Simulation summary

- Mg4Cd2TeSe5 [P1]: PBEsol mean electronic relative permittivity 5.644, long-wavelength refractive index (mean over directions) 2.376
- SnGa2MgAs4 [I-42m]: r2SCAN electron effective mass 0.06 electron masses
- ZnZrSc [P4/nmm], keeping the ScZrAl lattice: r2SCAN resistivity times mean free path, ρλ (along c) 24.23 10⁻¹⁶ Ω m²
- Ce2O2Se [P-3m1]: HSE03 largest spin moment on one atom 0.941 μB
- GaRhF6 [R-3]: N12 (remark: doubtful: it includes the strain energy of another functional's geometry) formation energy -2.15 eV per atom
- MnEuSbF [Pmmn], at 1.5 GPa: PBEsol magnetic moment 0.00 μB per atom
- MoIr [Amm2]: PET-OMat-S (machine-learned potential) volume 15.1 Å³ per atom; vs experimental value: MoIr (Pmma): volume = 14.64 Å³/atom (diffraction)
- CdAg2GeTe2Se2 [C2], biaxial ε∥ = +1.5%, (100) plane: PBEsol (remark: without LO-TO splitting) highest zone-center phonon 244 cm⁻¹
- CoWZrSi2 [I-4m2]: r2SCAN+rVV10 formation energy -0.37 eV per atom
- AlCuNiNb [F-43m]: mBEEF volume 13.3 Å³ per atom
- Sn3AlC3N [Pm]: PBEsol (remark: without LO-TO splitting) highest zone-center phonon 695 cm⁻¹
- WMoRu4Rh2 [Amm2]: PBEsol density of states within about 0.2 eV of the Fermi level 0.627 states/eV per atom, shear modulus (Hill average) 191.3 GPa, Young's modulus (Hill average) 480.5 GPa, Poisson's ratio (Hill average) 0.256, longitudinal speed of sound in a polycrystal 6.598 km/s, transverse speed of sound in a polycrystal 3.781 km/s
- ZnNiHf4 [Cmmm]: HSE06 density of states within about 0.2 eV of the Fermi level 0.327 states/eV per atom
- MgHfIrZn [F-43m]: r2SCAN density 11.58 g/cm³, mean distance to the nearest neighbour 2.778 Å, lattice constant a 6.415 Å, mean distance from the Hf site to its 8 nearest neighbours 2.778 Å
- AlGeO3 [P-31m], at 5 GPa: DD-r2SCANH calculated band gap 6.89 eV
- Zn3CdMg2Te6 [P3m1], biaxial ε∥ = +2.4%, (0001) plane: PBEsol (remark: doubtful) mean electronic relative permittivity 7.872, long-wavelength refractive index (mean over directions) 2.806